DFT results

Mo6S8Sm [R-3, #148] by r2SCAN => shear modulus 49 GPa, Young's modulus 124 GPa
Ba2CuF6 [Cmce, #64] by r²SCAN+U => shear modulus 24 GPa, Young's modulus 63 GPa
beta-AuTi3 by r²SCAN+rVV10 => shear modulus 79 GPa, Young's modulus 202 GPa
Ni4PtU [F-43m, #216] by r2SCAN => shear modulus 80 GPa, Young's modulus 212 GPa
Al2Ba3P4 [Pnma, #62] by r2SCAN => shear modulus 26 GPa, Young's modulus 65 GPa
rock-salt SY [Fm-3m, #225] by r²SCAN+rVV10 => shear modulus 50 GPa, Young's modulus 129 GPa; vs experiment: shear modulus = 48.88 GPa (NaCl type, polycrystal), Young's modulus = 125.5 GPa (single crystal, isotropic average of ultrasonic single-crystal elastic constants)
AgCdGaTe3 [I-42d] by r2SCAN => shear modulus 16 GPa, Young's modulus 43 GPa
AsCdP [I212121, #24] by r²SCAN+rVV10 => shear modulus 26 GPa, Young's modulus 66 GPa
KO2Tm [R-3m, #166] by r2SCAN => shear modulus 60 GPa, Young's modulus 150 GPa
γ-orthorhombic B by r2SCAN => shear modulus 247 GPa, Young's modulus 544 GPa; vs experiment: B (phase not stated): shear modulus = 170 GPa (296 K, fiber), Young's modulus = 390 GPa
Cu7In [Fm-3m, #225] by r2SCAN => shear modulus 48 GPa, Young's modulus 129 GPa
CdPt7Sb2 [I4/mmm, #139] by r2SCAN => shear modulus 54 GPa, Young's modulus 148 GPa